When fcc cobalt is calculated with PBE, the stiffness matrix element C12 is 164.8 GPa, the stiffness matrix element C44 is 139.6 GPa and the maximum local spin moment is 1.678 μB. Experiment gives it a C12 of 160 GPa (298 K) and a C44 of 92 GPa (298 K). Experiment gives Co (cubic close-packed (fcc), nanocrystalline, Fm-3m) an ordered moment of 1.8 μB (film, 21.6 nm, for Co, 300 K, SQUID magnetometry).